First-principles data

## SrS$_{2}$O$_{6}$ [R3, no. 146]
r2SCAN+D3(BJ)-ATM results
enthalpy of formation: -1.9 eV/atom

## K$_{2}$AcSbS$_{4}$ [P2/m, no. 10]
PBEsol results
bulk modulus K: 40 GPa

## TiF [R$\bar{3}$m, no. 166], +2% biaxial strain in (0001), no Poisson relaxation
r2SCAN+D3(BJ) results
lowest optical phonon frequency at Γ (imaginary shown as negative): 151.8 cm-1

## stannite Cu2ZnGeSe4 [I-42m]
HSE06 results
calculated minimum vertical band gap: 0.873 eV
experiment: Cu2ZnGeSe4 (I-4): band gap 1.38 eV (powder, diffuse reflectance)